First-principles data

rhombohedral O6 Sc3 Y1 [R3, No. 146], +2.4% uniaxial strain along [0001], other dimensions held; SevenNet-0+D3(BJ) (machine-learned potential); energy relative to the unstrained structure: 3.714 meV per atom; σ (uniaxial, tension positive): 3.780 GPa
orthorhombic Eu1 In7 Rb2 [Cmcm, No. 63]; PBE+U; average volume per atom: 32.3 Å3/atom
Mo4 S1 Se1 Te6, 2D form; HSE03 (remark: doubtful: this k-mesh is coarse for a metal); WF: 4.92 eV
trirutile Cr<sub>2</sub>TeO<sub>6</sub>, +1.5% biaxial strain in the (001) plane, other dimensions held; MACE-MPA-0 (machine-learned potential) (remark: not the ground state); energy relative to the unstrained structure: 5.828 meV per atom; ⟨σ<sub>∥</sub>⟩ (tension positive): 5.507 GPa
tetragonal Cu1 Ru4 Ta2 Ti3 [P4mm, No. 99], +0.8% biaxial strain in the (001) plane; PBEsol; DOS near E<sub>F</sub> (about ±0.2 eV): 0.472 states/eV per atom; energy relative to the unstrained structure: 2.097 meV per atom; ⟨σ<sub>∥</sub>⟩ (tension positive): 2.985 GPa
rhombohedral ordered AlSb<sub>0.8</sub>As<sub>0.2</sub> [R3m, No. 160]; SevenNet-l3i5 (machine-learned potential); lowest optical phonon frequency at Γ (imaginary shown as negative): 33.00 cm-1
monoclinic B8 Cr1 W1 [C2/m, No. 12]; PBE; a: 7.474 Å; unit cell dimension b: 2.925 Å; lattice parameter c: 7.444 Å; ρ: 6.649 g/cm³; mean nearest-neighbour distance: 1.838 Å; lattice angle β of the conventional cell: 98.37 deg
Li2InN [Cmcm]; PET-MAD-S 1.6 (machine-learned potential) (remark: doubtful: it relaxed to a cell whose proportions differ from the given one's by over 8%); K<sub>0</sub>: 64 GPa
Sb2S3 [R-3m], -0.5% biaxial strain in the (0001) plane; PET-OMAD-S+D3(BJ) (machine-learned potential); average volume per atom: 22.2 Å3/atom [observed: unstrained Sb2S3 (Pnma): volume 24.22 Å³/atom (128 K, diffraction)]
WTiV2O8 [C2/m], +1.5% uniaxial strain along [100]; PBE; computed bandgap energy: 0.00 eV
tetragonal perovskite BaTiO<sub>3</sub>, at 8 GPa; PBEsol (remark: doubtful); lowest optical phonon frequency at Γ (imaginary shown as negative): -58.21 cm-1
trigonal Se [P3<sub>2</sub>21, No. 154]; GLLB-SC; electron effective mass m*: 0.48 m_e
PbZrO3 [Pnma], +1% uniaxial strain along [010]; PBEsol; electron effective mass m*: 0.41 m_e
tetragonal Ge1 Hf2 N4 [I-42d, No. 122]; r²SCAN+rVV10; electron effective mass m*: 0.57 m_e
hexagonal Al1 O6 Sc2 Y1 [P-6m2, No. 187]; MACE-MPA-0 (machine-learned potential) (remark: without LO-TO splitting); top zone-centre optical mode: 787 cm-1
orthorhombic Cr1 N2 Nb1 [Pmm2, No. 25], -1.2% uniaxial strain along [001]; CHGNet 0.3.0 (machine-learned potential); average volume per atom: 9.8 Å3/atom
monoclinic Pt3 S1 Se7 Ti1 [Pm, No. 6], +2.4% uniaxial strain along [010]; r²SCAN+D3(BJ); DOS near E<sub>F</sub> (about ±0.4 eV): 0.183 states/eV per atom; energy relative to the unstrained structure: 4.776 meV per atom; σ (uniaxial, tension positive): 2.948 GPa
trigonal Mo1 S1 Se3 W1 [P3m1, No. 156]; PBE+D3(BJ); average volume per atom: 19.2 Å3/atom
CuGaZn [Pmmm]; PET-OMAD-S (machine-learned potential); K<sub>0</sub>: 89 GPa
cubic ordered Zn<sub>0.75</sub>Hg<sub>0.25</sub>Te [P-43m, No. 215], P-42m order; PBEsol; a: 6.180 Å; ρ: 6.383 g/cm³; mean nearest-neighbour distance: 2.659 Å
alpha-NaFeO2-type SrHfN<sub>2</sub> [R-3m, No. 166]; PET-OMat-S (machine-learned potential); lowest optical phonon frequency at Γ (imaginary shown as negative): 77.42 cm-1
CaF2-type CoSi<sub>2</sub>, at 6 GPa; SCAN (remark: without LO-TO splitting); top zone-centre optical mode: 366 cm-1
wurtzite InAs; LDA (remark: doubtful); C<sub>44</sub>: 21.87 GPa; polycrystalline Poisson's ratio ν (Hill average): 0.314; Vickers hardness (empirical model): 3.856 GPa; v<sub>L</sub> (polycrystal): 4.041 km/s; transverse elastic wave velocity in the polycrystal: 2.105 km/s; Debye temperature (elastic): 232.8 K [observed: InAs (F-43m): Poisson's ratio 0.3, Knoop hardness 390 kgf/mm², longitudinal speed of sound 4.28 km/s, transverse speed of sound 2.35 km/s; InAs (sphalerite, F-43m): Debye temperature 249 K (0 K)]
HfTiSe10, sheet; LDA; WF: 4.96 eV